1. SnPdY (P31m, #157): DFT (PBEsol) density of states within about 0.4 eV of the Fermi energy 0.397 states/eV per atom
2. KHO (P21/c): r2SCAN meta-GGA volume per atom 13.6 Å3/atom; vs observed: volume 14.04 Å³/atom (diffraction)
3. (10-10) Zn4La3Mg surface (R-3m, #166), d_slab = 4.4 Å: r2SCAN meta-GGA workfunction 3.00 eV
4. (110) BiSrF5 surface (C2/c, #15), d_slab = 8.4 Å: WC conduction band minimum below the vacuum level 2.09 eV
5. GaSe, substitutional Te impurity at the Se site (site 1 of 3) in a sheet, 1 of 18 replaced: PBEsol+D3(BJ) conduction band minimum below the vacuum level 3.73 eV
6. RuAsP (P2/m), Sb substituting for As, 1 in 8: r2SCAN meta-GGA unit cell dimension a 5.316 Å, b 2.966 Å, cell length c 6.101 Å, average distance from the dopant site to its 4 nearest neighbors 2.532 Å, volumetric strain based on volume per atom 1.900 %
7. (010) Be2MgSe3 surface (Cc, #9), d_slab = 17.3 Å: r2SCAN meta-GGA conduction band minimum below the vacuum level 2.82 eV
8. DyFe4Si2 (P42/mnm), (100) surface, 7.0 Å film: PBEsol+DMFT highest long-lived on-site d-electron moment in the paramagnetic (PM) phase 1.636 μ_B, largest instantaneous d-shell magnetic moment 2.267 μ_B, quasiparticle mass renormalisation 2.705
9. CuLuSi (P63/mmc, #194), substitutional Ca impurity at the Lu site, 1 of 8 replaced: r2SCAN+SOC density of states within about 0.4 eV of the Fermi energy 0.285 states/eV per atom
10. AlInZr2 (I4/mmm, #139), substitutional Cd impurity at the Al site, 1 of 8 replaced: DFT (PBEsol) substitutional energy 0.45 eV
11. Al2Ni3PdHf2 (P3m1, #156): DFT-LDA density of states within about 0.2 eV of the Fermi energy 0.612 states/eV per atom
12. Pd4AuIn (C2/m), (100) surface, 4.2 Å film: r2SCAN meta-GGA density of states within about 0.2 eV of the Fermi energy 0.690 states/eV per atom
13. HfNi8 (I4/mmm): DFT (PBEsol) lowest optical phonon frequency at Γ (imaginary shown as negative) 130.3 cm-1
14. wakefieldite (VYO4), substitutional Ir impurity at the Y site, 1 of 6 replaced: r2SCAN meta-GGA substitutional energy 11.51 eV
15. (11-20) ZnRbP surface (P-6m2, #187), d_slab = 12.2 Å: DFT-LDA (remark: doubtful: it includes the strain energy of another functional's geometry) surface formation energy 0.54 J m-2
16. Y5Au4Al (P4/mmm), (110) surface, 7.5 Å film: GAM computed band-gap energy 0.00 eV